DFT results

We ran DFT (PBEsol) on CaAu2AgZn2 (P-3m1) (-3% biaxial strain in (0001), no Poisson relaxation) (remark: without LO-TO splitting) and found that its highest-frequency Γ mode without LO–TO splitting is 219 cm-1. When In2Ga3Al2As7 (R3m) is calculated with PET-MAD-S 1.6 (machine-learned potential) (remark: without LO-TO splitting), the highest-frequency Γ mode without LO–TO splitting is 375 cm-1. When LiSr2AgP2 (P-6m2) is calculated with MACE-MPA-0 (machine-learned potential) (remark: without LO-TO splitting), the highest-frequency Γ mode without LO–TO splitting is 340 cm-1. We ran DFT (PBEsol) on CdSb2 (I4_122) (+0.75% (110) biaxial strain) (remark: without LO-TO splitting) and found that its highest-frequency Γ mode without LO–TO splitting is 170 cm-1. We ran PET-OMat-S (machine-learned potential) on ordered In0.5Ga0.5Sb0.25As0.75 (P3m1) (remark: without LO-TO splitting) and found that its highest-frequency Γ mode without LO–TO splitting is 238 cm-1. We ran HISS+SOC on HgInAlTe4 (I-4) (remark: without LO-TO splitting) and found that its highest-frequency Γ mode without LO–TO splitting is 324 cm-1. We ran PET-OMat-S (machine-learned potential) on SbAlF6 (R-3) (using the IrAlF6 cell parameters) (remark: without LO-TO splitting) and found that its highest-frequency Γ mode without LO–TO splitting is 594 cm-1. When Pb2Ge2STe3 (R3m) is calculated with DFT-LDA (remark: without LO-TO splitting), the highest-frequency Γ mode without LO–TO splitting is 204 cm-1. When Rb2Cs2ThO4 (C2/m) is calculated with r2SCAN meta-GGA (remark: without LO-TO splitting), the highest-frequency Γ mode without LO–TO splitting is 501 cm-1. When TaNb2W2Mo (Cmmm) is calculated with DFT (PBEsol) (remark: without LO-TO splitting), the highest-frequency Γ mode without LO–TO splitting is 241 cm-1. We ran SevenNet-0 (machine-learned potential) on SnBiF5 (C2/c) (remark: without LO-TO splitting) and found that its highest-frequency Γ mode without LO–TO splitting is 469 cm-1. When PdCuMg2 (P4/mmm) is calculated with DFT (PBEsol) (remark: without LO-TO splitting), the highest-frequency Γ mode without LO–TO splitting is 294 cm-1. When MgCdSi2P4 (I-4) (-2.4% biaxial strain in the (001) plane) is calculated with HSE06 hybrid DFT (remark: without LO-TO splitting), the highest-frequency Γ mode without LO–TO splitting is 500 cm-1. We ran MACE-MPA-0 (machine-learned potential) on CsZnP (P63/mmc) (remark: without LO-TO splitting) and found that its highest-frequency Γ mode without LO–TO splitting is 263 cm-1. We ran r2SCAN+D4 on Rb4HCl2Br (P2/m) (remark: without LO-TO splitting) and found that its highest-frequency Γ mode without LO–TO splitting is 476 cm-1. We ran r2SCAN meta-GGA on TaW5 (Cmmm) (remark: without LO-TO splitting) and found that its highest-frequency Γ mode without LO–TO splitting is 220 cm-1. When Ag4Al (Immm) is calculated with EAM (force field) (remark: without LO-TO splitting), the highest-frequency Γ mode without LO–TO splitting is 236 cm-1. We ran r2SCAN meta-GGA on B1 barium monoxide (remark: without LO-TO splitting) and found that its highest-frequency Γ mode without LO–TO splitting is 105 cm-1. Experimentally, it has a highest zone-centre phonon of 146 cm⁻¹ (infrared TO mode). We ran PET-MAD-S 1.6 (machine-learned potential) on TiHg (P4/nmm) (remark: without LO-TO splitting) and found that its highest-frequency Γ mode without LO–TO splitting is 292 cm-1. We ran PET-OMAD-S (machine-learned potential) on Pd5Pt (P4/mmm) (remark: without LO-TO splitting) and found that its highest-frequency Γ mode without LO–TO splitting is 226 cm-1. When W2PtPd3 (Pmm2) is calculated with DFT (PBEsol) (remark: without LO-TO splitting), the highest-frequency Γ mode without LO–TO splitting is 224 cm-1. When scheelite scandium vanadate is calculated with r2SCAN meta-GGA (remark: without LO-TO splitting), the highest-frequency Γ mode without LO–TO splitting is 839 cm-1. Experiment gives ScVO4 (I41/a) a highest zone-centre phonon of 826.1 cm⁻¹ (powder, Raman). We ran DFT (PBEsol) on RuIr5 (Cmmm) (+3% biaxial strain in (001), no Poisson relaxation) (remark: without LO-TO splitting) and found that its highest-frequency Γ mode without LO–TO splitting is 190 cm-1. We ran HSE06 hybrid DFT on beryllia (BeO) (P4_2/mnm) ([110] axis strained by +2%, remaining dimensions unchanged) (remark: without LO-TO splitting) and found that its highest-frequency Γ mode without LO–TO splitting is 989 cm-1. Experiment gives unstrained BeO (bromellite, P63mc) a highest zone-centre phonon of 1097 cm⁻¹ (Raman). When LiTiPdTl (F-43m) is calculated with PET-OMAD-S (machine-learned potential) (remark: without LO-TO splitting), the highest-frequency Γ mode without LO–TO splitting is 377 cm-1. When NiPt (R-3m) is calculated with r2SCAN meta-GGA (remark: without LO-TO splitting), the highest-frequency Γ mode without LO–TO splitting is 274 cm-1. When Cu3Au-type PtNi3 (+1.5% (001) biaxial strain) is calculated with HSE06 hybrid DFT (remark: without LO-TO splitting), the highest-frequency Γ mode without LO–TO splitting is 237 cm-1. We ran PET-OMat-S (machine-learned potential) on dicalcium cuprate (Ca2CuO3) (Immm) (under uniaxial strain of -2% in the [100] direction) (remark: without LO-TO splitting) and found that its highest-frequency Γ mode without LO–TO splitting is 622 cm-1. Experiment gives unstrained Ca2CuO3 (Immm) a highest zone-centre phonon of 670 cm⁻¹ (powder, FTIR transmission). We ran r2SCAN meta-GGA on TlLaF4 (P4/mmm) (remark: without LO-TO splitting) and found that its highest-frequency Γ mode without LO–TO splitting is 371 cm-1. We ran SevenNet-l3i5 (machine-learned potential) on SrIn2SnO6 (R3) (remark: without LO-TO splitting) and found that its highest-frequency Γ mode without LO–TO splitting is 592 cm-1. When Ti3MoRu2 (P4/mmm) is calculated with r2SCAN meta-GGA (remark: without LO-TO splitting), the highest-frequency Γ mode without LO–TO splitting is 354 cm-1. When barium silicofluoride (BaSiF6) (R-3m) (under uniaxial strain of +1% in the [0001] direction) is calculated with HISS (remark: without LO-TO splitting), the highest-frequency Γ mode without LO–TO splitting is 735 cm-1.